First-principles data

compound  symmetry  experiment  functional  volume [A^3/atom]
CaLa2ThN4  #139  -  PBEsol  17.3
HfZr2TiN2  Amm2  -  MACE-MPA-0 (machine-learned potential)  15.1
CeCu2Si2  I4/mmm  volume 16.59 Å³/atom (198 K, diffraction)  MACE-MPA-0 (machine-learned potential)  16.5
Al2Ga4Te3S3  #8  -  rev-vdW-DF2  25.7
Mo3Al8  C2/m  -  PET-MAD-S 1.6 (machine-learned potential)  14.9
AgIn2Sn2  #107  -  PET-OMat-S (machine-learned potential)  25.5
Cd3STe2  #156  -  r2SCAN  31.8
In5As2P2Sb  #1  -  PBEsol  28.0
InGa3AsSb3  Amm2  -  HSE06  28.8
GaAl4P2As3  #119  -  HSE06  21.9
CaTlInPbBr6  #146  -  PBEsol  35.6
Co3Ge2  #12  -  MACE-MPA-0 (machine-learned potential)  12.9
GeSiO4  Cc  -  PBEsol  15.1
CoRu8  C2/m  -  PBEsol  13.0
MgAuCu2  #139  -  r2SCAN  14.4
La4YIn5  P4/mmm  -  r2SCAN  30.0
V2AlC  #160  -  r2SCAN  11.8
GaSeF  #58  -  SevenNet-l3i5+D3(BJ) (machine-learned potential)  19.5
Co2Ge  #129  -  SevenNet-l3i5 (machine-learned potential)  12.3
Cs2BaCd2O4  #12  -  r2SCAN  22.6
Sc2Rh4Ag2B  I4/mmm  -  LDA  14.2
TaNbAs2Se2  #15  -  HSE06  18.6
InSb3Se6  #11  -  MACE-MPA-0 (machine-learned potential)  30.6
La4Cu8Ge2SbP5  Fmm2  -  r2SCAN  17.7
V2Zn3HgGa2  #69  -  HSE06  14.9
foordite (SnNb2O6)  -  volume 12.87 Å³/atom (diffraction)  PBEsol  12.9
Co4Al2SiGe3  #8  -  PBEsol  12.9
Y2ScRh3  #123  -  PBEsol  18.3
YFBr2  P63/mmc  -  LDA  22.1
CuAg3TiTe4  #23  -  HSE06  28.3
La3PdGa3Ge2  #189  -  MACE-MPA-0 (machine-learned potential)  22.8
Ta7V6  R-3m  -  r2SCAN+rVV10  15.9